Calculated properties

Calculations on HfB2O5 (P21/c) with r²SCAN yield an atomic volume of 8 Å^3/atom. Calculations on Ca3MgAlCO2N (R3m) with HSE06 yield an atomic volume of 13 Å^3/atom. With r2SCANh, we obtain for Sr2Bi2ZnTi3O12 (Cm) an atomic volume of 13 Å^3/atom. Calculations on Re2Os (P63/mmc, hexagonal) with r2SCAN+rVV10 yield an atomic volume of 14 Å^3/atom. With r²SCAN, we obtain for Pd4Au3Pb (P4/mmm, tetragonal) an atomic volume of 17 Å^3/atom. With r2SCAN+rVV10, we obtain for Te2Se (C2/m, monoclinic) an atomic volume of 29 Å^3/atom. With r²SCAN, we obtain for PbGaSbO6 (P42nm) an atomic volume of 12 Å^3/atom. With r²SCAN, we obtain for Na4Cl (R-3m, rhombohedral) an atomic volume of 33 Å^3/atom. With r²SCAN, we obtain for YMnGa (Pnma, orthorhombic) an atomic volume of 21 Å^3/atom. Calculations on IrV2O6 (P42/mnm, tetragonal) with r²SCAN yield an atomic volume of 10 Å^3/atom. Calculations on LiPa2Os4Sn (P4/mmm) with r²SCAN yield an atomic volume of 18 Å^3/atom. Calculations on Li2Y2MgHfZr3N8 (P3m1, trigonal) with r²SCAN yield an atomic volume of 12 Å^3/atom. Calculations on KSi2 (P-3m1, trigonal) with optB86b-vdW yield an atomic volume of 25 Å^3/atom. Calculations on KTa2RuTe3 (P21/m, monoclinic) with vdW-DF3-opt2 yield an atomic volume of 26 Å^3/atom. Calculations on ZrNiH3 (Cmcm, orthorhombic) with r²SCAN yield an atomic volume of 8 Å^3/atom. With PBE0, we obtain for FeAlBP3O12 (P-3, trigonal) an atomic volume of 11 Å^3/atom. Calculations on AuSiAs (R3m, rhombohedral) with HSE06+D3 yield an atomic volume of 22 Å^3/atom. With r2SCAN+U, we obtain for NaNiCr(PO4)2 (Cm, monoclinic) an atomic volume of 11 Å^3/atom. Calculations on ScZr2B2N2 (R-3m, rhombohedral) with optB86b-vdW yield an atomic volume of 11 Å^3/atom. With PBEsol, we obtain for A15 Nb3Bi an atomic volume of 19 Å^3/atom. Calculations on LiInGeO4 (Pnma) with HSE06 yield an atomic volume of 12 Å^3/atom. Calculations on MgAu2SiTe4 (I-42m, tetragonal) with r2SCAN+rVV10 yield an atomic volume of 30 Å^3/atom. Calculations on LaAlN2 (I-42d, tetragonal) with HSE06 yield an atomic volume of 14 Å^3/atom. With HSE06, we obtain for wurtzite BN an atomic volume of 6 Å^3/atom. In the lab, BN (F-43m) shows a volume of 5.91 Å³/atom (diffraction).